Calculated properties

crystal  space group  system  functional  remark  result  lab value
CN  Pnnm, orthorhombic  -0.5% axial strain in the [010] direction  B3LYP  without LO-TO splitting  highest phonon wavenumber at q = 0 (without LO–TO splitting) 1363 cm⁻¹  unstrained CN (Pbca): highest zone-centre phonon 2340 cm⁻¹ (20 K, Raman spectroscopy)
Ca4BiS2I  I4/mmm  -  HSE06  -  calculated Eg 1.80 eV  -
ScSbS2F2  Pmn21, orthorhombic  -  r2SCAN+D3(BJ)  -  E_form -2.22 eV/atom  -
Ga3AlAs2Sb2  R3m  +1% uniaxial strain along [1-100]  MACE-MPA-0 (machine-learned potential)  -  V/N 26.9 Å^3/atom  -